Calculated properties

compound; symmetry; system; theory; remark; result; experiment
In6P5As; Pmm2, orthorhombic; Ru_{In} (site 4 of 4), 1/12 substitution; AM05; doubtful; "total spin moment ms of the cell 0.310 Bohr magnetons; largest local magnetic moment (spin contribution) 0.161 Bohr magnetons"; -
BaSrUCoO6; F-43m, cubic; -; PBEsol+SOC; -; magnetic moment per atom 0.3 μ_B/atom; -
Ba2GeTe2F2; P-4m2, tetragonal; neutral V_{Ba}, 28 atoms per supercell, pure elements as reference; AM05; doubtful: it includes the strain energy of another functional's geometry; energy of formation 4.1 eV; -
HfTiCu; P4/mmm, tetragonal; -; PET-MAD-S 1.6 (machine-learned potential); -; lowest ω_opt(Γ) (< 0 if imaginary) 74.76 cm⁻¹; -
In4La2PtLi; Pm, monoclinic; -; HSEsol; -; density of states within about 0.4 eV of the Fermi energy 0.473 states/eV per atom; -
wurtz-stannite Cu2CdSiS4; -; -; hybrid DFT (HSE06); -; "a-axis lattice constant 7.641 angstrom; lattice parameter b 6.509 angstrom; c 6.269 angstrom"; a = 7.6, b = 6.48, c = 6.25 Å (diffraction, on the paper's own axes)
Hg5ZnS3Se3; P3m1, trigonal; P_{Se} (site 1 of 3), 1/9 substitution; hybrid DFT (HSE06); -; computed energy gap between occupied and unoccupied states 0.000 eV; -
ordered Hg0.4Mg0.6S0.2Te0.1Se0.7; Pm, monoclinic; -; MACE-MPA-0 (machine-learned potential); -; "G_VRH 15.50 GPa; Young's modulus (Voigt–Reuss–Hill average) 41.38 GPa; ω_max(Γ) of the simulation cell 336.9 cm⁻¹; enthalpy of mixing ΔH_mix from the R3m end members Hg2Mg3SSe4 and Hg2Mg3STe4 -11.55 meV/atom; Poisson's ratio (Voigt–Reuss–Hill average) 0.335; vL (polycrystal) 3.557 km/s"; -
Co3Ni2ZnSi9; C2/c, monoclinic; distant pair; hybrid DFT (HSE06); doubtful: it includes the strain energy of another functional's geometry; energy of the pair relative to the two isolated defects 0.125 eV; -
B2CS; I-42d; -; r2SCAN+rVV10; -; effective mass of electrons 0.35 m_e; -
Ta2AlC MAX phase; -; -; DFT (PBEsol); -; E_form -0.6 eV atom⁻¹; -
SrLaPt2P2; P-3m1; (11-20) surface, 6.2 Å film; r2SCAN+SOC; doubtful: it includes the strain energy of another functional's geometry; surface energy 1.2 J/m2; -